| crystal | space group | functional | magnetization M [Bohr magnetons per atom] | experiment |
|---|---|---|---|---|
| orthorhombic TiVIr$_2$ | Amm2 | r²SCAN | 0.00 | - |
| Nb3Mn3Ge2Si | P-62m | r²SCAN | 0.00 | - |
| monoclinic Ca$_2$YIrO$_6$ | P2$_1$/c | r²SCAN | 0.20 | - |
| trigonal AcAlNpO$_6$ | P312 | r²SCAN | 0.11 | - |
| Sc5Hf5Sn6 | Amm2 | r²SCAN | 0.00 | - |
| AcFeHfO5 | C2/c | r2SCAN+U | 0.00 | - |
| orthorhombic RbPaNpO$_6$ | Imma | r²SCAN | 0.00 | - |
| YPuO5 | C2/c | r2SCAN+U | 0.00 | - |
| CsTi3Si2O(PO4)6 | C2/c | r2SCAN+U | 0.03 | - |
| Sc7NBr12 | R-3 | r2SCAN+rVV10 | 0.00 | - |
| tetragonal BaEuCu$_2$Se$_2$F$_2$ | P4mm | r²SCAN | 0.88 | - |
| Ti4V2Sn3C3 | C2/c | r²SCAN | 0.00 | - |
| Na2CdNiCl6 | R3 | r2SCAN+U | 0.00 | - |
| Ba3CoSb2O9 | P-3m1 | r2SCAN+U | 0.00 | Ba3CoSb2O9 (P63/mmc): saturation moment per atom = 0.1287 μB (single crystal, in a saturating field, in the basal plane, 1.3 K, pulsed-field magnetization above the 31.9 T saturation field) |
| monoclinic Gd$_4$N$_2$Se$_3$ | C2/m | r²SCAN | 0.00 | - |
| BaCoV2O8 | P-3 | r2SCAN+U | 0.08 | - |
| Nb2Ni3Al | P63/mmc | r²SCAN | 0.42 | - |
| triclinic Na$_6$Ca$_3$Mn(CO$_3$)$_6$F$_2$ | P1 | r2SCAN+U | 0.14 | - |
| Rb2KPdF6 | I4/m | r²SCAN | 0.00 | - |
| CuMnF6 | R-3 | r2SCAN+U | 0.00 | - |
| monoclinic Na$_2$Cu(AsO$_4$)(CO$_3$) | P2$_1$/m | r²SCAN | 0.00 | - |
| tetragonal VCuZn$_2$ | P4/mmm | r²SCAN | 0.00 | - |
| rhombohedral K$_3$Ce$_3$SnSe$_8$ | R$\bar{3}$m | r2SCAN+rVV10 | 0.17 | - |
| monoclinic AgMnTe$_2$ | P2$_1$/m | r2SCAN+rVV10 | 1.00 | - |